{"compound": "Fe₂Mn₂NbTa", "space_group": "Pmma, orthorhombic", "system": "2 + 2 superlattice", "method": "PET-OMat-S (machine-learned potential)", "ΔH_f [eV per atom]": -0.2}
{"compound": "CuSiAsTe", "space_group": "R3m", "method": "HSE", "remark": "doubtful: it includes the strain energy of another functional's geometry", "ΔH_f [eV per atom]": -0.1}
{"compound": "Al₂PdNiTc₂Ti₂", "space_group": "P4̄m2, tetragonal", "system": "2 + 2 superlattice", "method": "PET-OMat-S (machine-learned potential)", "ΔH_f [eV per atom]": -0.6}
{"compound": "InScK₂O₄", "space_group": "P3̄m1, trigonal", "system": "1 + 1 superlattice", "method": "GGA-PBEsol", "ΔH_f [eV per atom]": -2.3}
{"compound": "CaAsH", "space_group": "R3m, rhombohedral", "method": "r²SCAN", "ΔH_f [eV per atom]": -0.8}
{"compound": "ZrBaAs₂", "space_group": "P6₃/mmc, hexagonal", "method": "TM", "ΔH_f [eV per atom]": -1.2}
{"compound": "Y₅C", "space_group": "R3̄m, rhombohedral", "method": "r2SCAN+D3(BJ)-ATM", "remark": "doubtful: it includes the strain energy of another functional's geometry", "ΔH_f [eV per atom]": -0.2}
{"compound": "WMoBa₂O₈", "space_group": "I4̄, tetragonal", "system": "1 + 1 superlattice", "method": "HSE", "ΔH_f [eV per atom]": -2.7}
{"compound": "Mo₂Re₂TaTi", "space_group": "Imm2, orthorhombic", "system": "1 + 1 superlattice", "method": "TM", "remark": "doubtful: it includes the strain energy of another functional's geometry", "ΔH_f [eV per atom]": 0.0}
{"compound": "In₂S", "space_group": "R3̄m, rhombohedral", "method": "HSE", "ΔH_f [eV per atom]": -0.3}
{"compound": "RuO₂", "space_group": "Pa3̄, cubic", "method": "SevenNet-l3i5 (machine-learned potential)", "ΔH_f [eV per atom]": -0.9, "measured": "RuO2 (P42/mnm): formation enthalpy -305.1 kJ/mol (298 K, Kubaschewski thermochemical tables)"}
{"compound": "Mg₄HgCdS₂Te₃Se", "space_group": "Cm, monoclinic", "system": "2 + 2 superlattice", "method": "optB88-vdW", "remark": "doubtful: it includes the strain energy of another functional's geometry", "ΔH_f [eV per atom]": -0.9}
{"compound": "CVMo", "space_group": "P-3m1", "system": "4 + 4 superlattice", "method": "rev-vdW-DF2", "remark": "doubtful: it includes the strain energy of another functional's geometry", "ΔH_f [eV per atom]": -0.3}
{"compound": "AuRhSr₄", "space_group": "P4/mmm, tetragonal", "system": "1 + 1 superlattice", "method": "HSE", "remark": "doubtful: it includes the strain energy of another functional's geometry", "ΔH_f [eV per atom]": -0.3}
{"compound": "Al₂Y₃Mg", "space_group": "P4/mmm, tetragonal", "method": "HSE", "ΔH_f [eV per atom]": -0.4}
{"compound": "Sb3TeS", "space_group": "P2/c", "system": "2 + 2 superlattice", "method": "GGA-PBEsol", "ΔH_f [eV per atom]": -0.1}
{"compound": "BiAl₃Te₂", "space_group": "I4/mmm, tetragonal", "method": "BLYP", "remark": "doubtful: it includes the strain energy of another functional's geometry", "ΔH_f [eV per atom]": -0.1}
{"compound": "TaNb2Ge2", "space_group": "P4/mbm", "method": "GGA-PBEsol", "ΔH_f [eV per atom]": -0.5}
{"compound": "AuPdLi", "space_group": "Imma, orthorhombic", "system": "1 + 1 superlattice", "method": "DFT-LDA", "remark": "doubtful: it includes the strain energy of another functional's geometry", "ΔH_f [eV per atom]": -0.3}
{"compound": "SiGe₃C", "space_group": "Imm2, orthorhombic", "method": "SevenNet-l3i5 (machine-learned potential)", "ΔH_f [eV per atom]": 0.3}
{"compound": "Pd₂V", "space_group": "Immm, orthorhombic", "method": "RPA@r2SCAN", "ΔH_f [eV per atom]": -0.3}
{"compound": "BaMgCoGa2", "space_group": "P4/mmm", "method": "r²SCAN", "ΔH_f [eV per atom]": -0.2}
{"compound": "RuWTa₂Hf₂", "space_group": "Pmm2, orthorhombic", "system": "2 + 2 superlattice", "method": "GGA-PBEsol", "ΔH_f [eV per atom]": -0.2}
{"compound": "HfMn2P2", "space_group": "I4/mmm", "method": "RPA@r2SCAN", "ΔH_f [eV per atom]": -0.7}